{"compound": "Se", "space_group": "#221", "observed": "Se (P21/c): volume 30.13 Å³/atom (diffraction)", "method": "HSE06", "volume per atom [Å³/atom]": 21.8}
{"compound": "alpha-CF4", "space_group": "#15", "system": "pressurized to 8 GPa", "observed": "CF4 (C2/c) at ambient pressure: volume 13.32 Å³/atom (diffraction)", "method": "LDA", "volume per atom [Å³/atom]": 8.7}
{"compound": "CuYS2", "space_group": "#12", "observed": "CuYS2 (Pnma): volume 21.06 Å³/atom (diffraction)", "method": "HSE06", "volume per atom [Å³/atom]": 20.8}
{"compound": "Zn2SnCdTe4", "space_group": "#82", "system": "-0.75% biaxial strain parallel to (001)", "method": "PET-MAD-S 1.6 (machine-learned potential)", "volume per atom [Å³/atom]": 33.9}
{"compound": "Al5CoIr4", "space_group": "#123", "system": "+2.4% biaxial strain parallel to (001)", "method": "r2SCAN", "volume per atom [Å³/atom]": 13.4}
{"compound": "CuCN", "space_group": "#183", "system": "+1.2% biaxial strain parallel to (11-20)", "method": "SCAN+rVV10", "volume per atom [Å³/atom]": 14.7}
{"compound": "ZnMgSc6O2", "space_group": "#225", "system": "-0.8% biaxial strain parallel to (110)", "method": "HSE06", "volume per atom [Å³/atom]": 17.0}
{"compound": "BiSnLi8Ba4As6", "space_group": "#121", "method": "PET-OMat-S (machine-learned potential)", "volume per atom [Å³/atom]": 23.4}
{"compound": "IrRu2Ti3", "space_group": "#139", "system": "-1.2% biaxial strain parallel to (001)", "method": "r2SCAN", "volume per atom [Å³/atom]": 14.4}
{"compound": "Pb3CdZr5", "space_group": "#193", "method": "r2SCAN", "volume per atom [Å³/atom]": 22.8}
{"compound": "Ni4SrBa3O8", "space_group": "#44", "method": "PBEsol", "volume per atom [Å³/atom]": 15.0}
{"compound": "Zn4Au4Sr5BaAs8", "space_group": "#12", "system": "pressurized to 0.5 GPa", "method": "SevenNet-0 (machine-learned potential)", "volume per atom [Å³/atom]": 24.9}
{"compound": "Rh2UGe2", "space_group": "#139", "method": "PBEsol", "volume per atom [Å³/atom]": 16.9}
{"compound": "Al2Pd5Y", "space_group": "#139", "method": "PBEsol", "volume per atom [Å³/atom]": 15.4}
{"compound": "Cu4SmLaMg2", "space_group": "#187", "method": "MACE-MPA-0 (machine-learned potential)", "volume per atom [Å³/atom]": 20.5}
{"compound": "B-Ta2O5", "system": "under uniaxial strain of +0.75% in the [100] direction", "observed": "unstrained Ta2O5 (Pmmm): volume 12.73 Å³/atom (diffraction)", "method": "MACE-MPA-0 (machine-learned potential)", "volume per atom [Å³/atom]": 12.4}
{"compound": "ZnSe", "space_group": "Fm-3m", "system": "at 4 GPa", "observed": "ZnSe (F-43m) at ambient pressure: volume 22.76 Å³/atom (diffraction)", "method": "PET-MAD-S 1.6 (machine-learned potential)", "volume per atom [Å³/atom]": 17.9}
{"compound": "CsVN2", "space_group": "Fd-3m", "system": "+0.5% uniaxial strain along [110]", "method": "PBEsol", "volume per atom [Å³/atom]": 17.8}
{"compound": "In4Ti7", "space_group": "#166", "system": "under uniaxial strain of +1% in the [0001] direction", "method": "MACE-MPA-0 (machine-learned potential)", "volume per atom [Å³/atom]": 19.4}
{"compound": "C14H10N4O4", "space_group": "P-1", "system": "at 1 GPa", "observed": "C14H10N4O4 (P-1) at ambient pressure: volume 10.53 Å³/atom (298 K, diffraction)", "method": "r²SCAN+D3(BJ)-ATM", "volume per atom [Å³/atom]": 9.5}
{"compound": "GeSi5", "space_group": "#156", "system": "under uniaxial strain of +2.4% in the [11-20] direction", "method": "GFN1-xTB (tight binding)", "volume per atom [Å³/atom]": 22.6}
{"compound": "Sc3Al5", "space_group": "#65", "method": "HSE06", "volume per atom [Å³/atom]": 18.5}
{"compound": "CO2", "space_group": "Pnma", "observed": "CO2 (Pa-3): volume 14.82 Å³/atom (150 K, diffraction)", "method": "PET-MAD-S 1.6+D3(BJ) (machine-learned potential)", "volume per atom [Å³/atom]": 14.2}
{"compound": "TaMoTiO6", "space_group": "#163", "system": "under uniaxial strain of -3% in the [11-20] direction", "method": "PBEsol", "volume per atom [Å³/atom]": 10.9}